{"formula": "monoclinic PdPtSe₂Te₂", "sg": "No. 6", "xc": "MACE-MPA-0 (machine-learned potential)", "remark": "without LO-TO splitting", "highest zone-center phonon [cm-1]": 176}
{"formula": "cubic ordered Cd₀.₇₅Hg₀.₂₅Se", "sg": "No. 215", "xc": "Stillinger-Weber (force field)", "remark": "without LO-TO splitting", "highest zone-center phonon [cm-1]": 252}
{"formula": "rhombohedral Al₄As₄BiGa", "sg": "No. 160", "xc": "GFN1-xTB (tight binding)", "remark": "without LO-TO splitting", "highest zone-center phonon [cm-1]": 320}
{"formula": "hcp La", "case": "+1.6% (0001) biaxial strain", "xc": "PET-OMat-S (machine-learned potential)", "remark": "without LO-TO splitting", "highest zone-center phonon [cm-1]": 43}
{"formula": "Si2GeSn", "sg": "P3m1", "case": "at 2 GPa", "xc": "r²SCAN", "remark": "without LO-TO splitting", "highest zone-center phonon [cm-1]": 471}
{"formula": "trigonal CdNiO₂ (cadmium nickel oxide)", "sg": "No. 156", "xc": "MACE-MPA-0 (machine-learned potential)", "remark": "doubtful: it relaxed to a cell whose proportions differ from the given one's by over 8%; without LO-TO splitting", "highest zone-center phonon [cm-1]": 506}
{"formula": "LaCuOS", "sg": "P4/nmm", "case": "+1% biaxial strain in the (110) plane", "xc": "GGA-PBE", "remark": "without LO-TO splitting", "highest zone-center phonon [cm-1]": 453}
{"formula": "zinc-blende GaAs", "sg": "F-43m", "xc": "LDA", "remark": "without LO-TO splitting", "highest zone-center phonon [cm-1]": 272, "measured": "highest zone-centre phonon 269 cm⁻¹ (far-infrared ellipsometry)"}
{"formula": "tetragonal PbZnTe₂ (lead zinc telluride)", "sg": "No. 115", "case": "at the lattice parameters of CdZnTe₂", "xc": "MACE-MPA-0 (machine-learned potential)", "remark": "without LO-TO splitting", "highest zone-center phonon [cm-1]": 202}
{"formula": "orthorhombic ordered Ga₀.₅In₀.₅P₀.₅Sb₀.₅", "sg": "No. 25", "xc": "GGA-PBE", "remark": "without LO-TO splitting", "highest zone-center phonon [cm-1]": 288}
{"formula": "rhombohedral ordered PbSe₀.₅Te₀.₅", "sg": "No. 166", "case": "under 0.5 GPa", "xc": "GGA-PBEsol", "remark": "without LO-TO splitting", "highest zone-center phonon [cm-1]": 125}
{"formula": "hexagonal CO₂", "sg": "No. 180", "xc": "MACE-MPA-0 (machine-learned potential)", "remark": "without LO-TO splitting", "highest zone-center phonon [cm-1]": 1078, "measured": "CO2 (alpha-CO2 (cubic), Pa-3): highest zone-centre phonon 2344 cm⁻¹ (film, 65 K, infrared transmission spectroscopy)"}
{"formula": "tetragonal LaOCl", "sg": "P4/nmm", "case": "+4.5% biaxial strain in the (100) plane, other dimensions held", "xc": "GGA-PBE", "remark": "without LO-TO splitting", "highest zone-center phonon [cm-1]": 432}
{"formula": "orthorhombic Ag₃Cu₃Sn₂ intermetallic", "sg": "No. 25", "xc": "PET-OMat-S (machine-learned potential)", "remark": "without LO-TO splitting", "highest zone-center phonon [cm-1]": 176}
{"formula": "tetragonal AgMo₃ intermetallic", "sg": "No. 123", "xc": "GGA-PBEsol", "remark": "without LO-TO splitting", "highest zone-center phonon [cm-1]": 258}
{"formula": "WMoS2Se2", "sg": "P-6m2", "case": "-1.5% biaxial strain in the (0001) plane", "xc": "GFN1-xTB (tight binding)", "remark": "doubtful: it relaxed to a cell whose proportions differ from the given one's by over 8%; without LO-TO splitting", "highest zone-center phonon [cm-1]": 405}
{"formula": "NaCl-type LaS", "xc": "PW91", "remark": "without LO-TO splitting", "highest zone-center phonon [cm-1]": 253}
{"formula": "SnGeO4", "sg": "Cmmm", "xc": "rigid-ion Morse (force field)", "remark": "without LO-TO splitting", "highest zone-center phonon [cm-1]": 917}
{"formula": "cubic Li₂RhAl intermetallic", "sg": "No. 216", "xc": "PET-MAD-S 1.6 (machine-learned potential)", "remark": "without LO-TO splitting", "highest zone-center phonon [cm-1]": 454}
{"formula": "rock-salt TiC", "sg": "Fm-3m", "case": "at 4 GPa", "xc": "GGA-PBEsol", "remark": "without LO-TO splitting", "highest zone-center phonon [cm-1]": 554}
{"formula": "tetragonal InAl₂Sb₃ (indium aluminum antimonide)", "sg": "No. 119", "xc": "SevenNet-l3i5 (machine-learned potential)", "remark": "without LO-TO splitting", "highest zone-center phonon [cm-1]": 277}
{"formula": "trigonal AsBi₅Se₄Te₅", "sg": "No. 156", "xc": "SevenNet-0+D3(BJ) (machine-learned potential)", "remark": "without LO-TO splitting", "highest zone-center phonon [cm-1]": 173}
{"formula": "cubic ThNi₂ intermetallic", "sg": "No. 227", "xc": "SevenNet-0 (machine-learned potential)", "remark": "without LO-TO splitting", "highest zone-center phonon [cm-1]": 203}
{"formula": "defect chalcopyrite HgIn₂Se₄", "case": "+0.75% (001) biaxial strain", "xc": "GGA-PBE", "remark": "without LO-TO splitting", "highest zone-center phonon [cm-1]": 199}